Simulation summary

ZrN, (10-10) film, ca. 8 Å thick, outermost zirconium exchanged for hafnium; r2SCAN+rVV10; electron work function 4.0 eV
K (Im-3m), (001) surface, 5.2 Å film; r2SCAN; electron work function 2.2 eV; vs lab value: K (Im-3m): work function = 2.3 eV
rock-salt AlAs, (0 0 1) surface, thickness t = 13.1 Å; r2SCAN; electron work function 4.8 eV
PtFe, (110) film, about 8 Å thick, with Ru for the outermost Fe; PBEsol; electron work function 5.3 eV
ReSTe (R3m), sheet, 3 layers; r2SCAN+rVV10+SOC (remark: doubtful); electron work function 4.8 eV
InAlNSb (P3m1, No. 156), (11-20) surface, thickness t = 5.8 Å; WC (remark: doubtful); electron work function 4.7 eV
W, (110) film, about 11 Å thick, with Au for the outermost W; PBEsol; electron work function 5.2 eV
PdNiGe2 (P21/m), (010) surface, 3.5 Å film; rev-vdW-DF2; electron work function 5.0 eV